{"formula": "C₅GeSi₄", "sg": "R3m", "xc": "PET-OMat-S (machine-learned potential)", "mean atomic volume [Å^3/atom]": 11}
{"formula": "BaGaGeH", "sg": "P3m1", "case": "under biaxial strain of +1.5% in the (112̄0) plane", "xc": "PBE+D3", "mean atomic volume [Å^3/atom]": 22}
{"formula": "rutile VO2", "sg": "P42/mnm", "xc": "SevenNet-0 (machine-learned potential)", "mean atomic volume [Å^3/atom]": 10, "experimental value": "volume = 9.77 Å³/atom (diffraction)"}
{"formula": "Hg7S6Se", "sg": "R3m", "xc": "DFT-LDA", "mean atomic volume [Å^3/atom]": 25}